DFT results

[DFT (PBE)] rocksalt HfN(001) surface, 9.1 Å thick film: electronic density of states near the Fermi level (within about 0.2 eV) = 0.451 states/eV per atom
[MACE-MPA-0 (machine-learned potential)] trigonal TiCuAl3 (P3m1, trigonal): E_f = -0.1 eV/atom
[DFT (PBE)] C54 TiSi2(010) surface, 10.2 Å thick film: WF = 4.6 eV [measured: TiSi2 (Fddd): work function 4 eV (approximate mid-value of reported values)]
[DFT (PBE)] rhombohedral PdNi(10-10) surface (R-3m, rhombohedral), 4.7 Å thick film: WF = 4.9 eV
[DFT (LDA)] trigonal Cd2HgSeTe2 (P3m1, trigonal) (remark: without LO-TO splitting): top zone-centre optical mode = 174 cm-1
[DFT (r2SCAN)] orthorhombic ordered Hf0.75Zr0.25O2 (Amm2, orthorhombic), neutral vacant oxygen site (Va_O) (site 5 of 6), 24-site supercell: calculated largest eigenvalue gap in the neighborhood of the Fermi level = 2.917 eV, calculated energy of the lowest unoccupied state relative to the highest occupied state = 1.671 eV
[DFT (PBEsol)] TaNbAsP (Imm2), (010) surface, 8.5 Å film: electronic density of states near the Fermi level (within about 0.2 eV) = 0.712 states/eV per atom
[GFN1-xTB (tight binding)] tetragonal Sn (I4/mmm, tetragonal): bulk elastic modulus = 53 GPa [measured: Sn (β, I41/amd): bulk modulus 58.2 GPa (293 K)]
[DFT (PBE)] MgCd2Zn3O6 (Cm): E_f = -1.5 eV/atom
[DFT (LDA)] monoclinic ordered Na0.5Li0.5SbSe2(010) surface (Cm, monoclinic), 5.7 Å thick film (remark: doubtful: it includes the strain energy of another functional's geometry): surface energy = 0.3 J/m²
[DFT (PBEsol)] cubic AgCdSb (F-43m, cubic), sulfur atom occupying an antimony lattice site (S_Sb), on 1 of 8 sublattice sites (remark: doubtful: it includes the strain energy of another functional's geometry): substitutional energy = 0.1 eV
[r2SCAN+D3(BJ)] rhombohedral KYS2 (R-3m, rhombohedral): volume per atom = 25 Å³ per atom [measured: volume 25.54 Å³/atom (293 K, diffraction)]